First-principles data

Crystal & Symmetry & System & Method & Result & observed \\
\hline
Be4PdZn & F-43m & In substituting for Zn, 1 in 4 & GGA-PBE & a 6.257 Å; mean dopant–neighbour distance over the 16 closest atoms 2.674 Å; relative variation of the volume per atom 3.468 % & - \\
Co2Si & Pnma & - & GGA-PBE & a 4.878 Å; b lattice parameter 3.711 Å; c-axis lattice parameter 7.037 Å; crystal density 7.610 g/cm³; mean NN distance 2.304 Å; smallest interatomic separation 2.290 Å & a = 4.918, b = 3.738, c = 7.109 Å (diffraction, on the paper's own axes), density 7.46 g/cm³ (X-ray) \\
tetragonal CsPb2Br5 & I4/mcm & Rb substituting for Cs, 1 in 4 & GGA-PBE & a 8.593 Å; c-axis lattice parameter 15.90 Å; mean dopant–neighbour distance over the 10 closest atoms 3.808 Å; relative variation of the volume per atom -1.226 % & - \\
ordered In$_{0.5}$Ga$_{0.5}$N & P3m1 & - & GGA-PBEsol & a 3.354 Å; c-axis lattice parameter 11.00 Å & - \\